DFT results

Task: estimate the SevenNet-0 (machine-learned potential) result for the lead oxide PbO2 in Pnma (remark: without LO-TO splitting).
Answer: top optical phonon 514 cm⁻¹
In the lab, PbO2 (P42/mnm) shows a highest zone-centre phonon of 653 cm⁻¹ (Raman).

Task: estimate the PBEsol result for ordered Ge0.25Sn0.625Si0.125 in Cmm2 (-1.5% (001) biaxial strain) (remark: without LO-TO splitting).
Answer: top optical phonon 343 cm⁻¹

Q: What does HSE06+D3(BJ) give for the magnesium lead iodide MgPb2I6 in C2/m ([010] axis strained by +3%, remaining dimensions unchanged) (remark: without LO-TO splitting)?
A: The top optical phonon is 218 cm⁻¹.

Q: What does LDA+U give for the magnesium cadmium zinc telluride Mg2CdZnTe4 in P-4m2 (remark: without LO-TO splitting)?
A: The top optical phonon is 293 cm⁻¹.

Task: estimate the HSE06+D3 result for AgNCO in P21/m (under uniaxial strain of -4.5% in the [100] direction) (remark: without LO-TO splitting).
Answer: top optical phonon 2309 cm⁻¹
Experimentally, unstrained AgNCO (P21/m) has a highest zone-centre phonon of 2152 cm⁻¹ (powder, FT-IR absorption).

Q: What does PBEsol give for Sr2Ge4Sb3As in Cm (remark: without LO-TO splitting)?
A: The top optical phonon is 190 cm⁻¹.

Task: estimate the PET-OMAD-S (machine-learned potential) result for Ca2Co2BSi in Immm (-1% (100) biaxial strain) (remark: without LO-TO splitting).
Answer: top optical phonon 823 cm⁻¹

Q: What does PBEsol give for the barium vanadium fluoride BaVF6 in R-3m (remark: without LO-TO splitting)?
A: The top optical phonon is 606 cm⁻¹.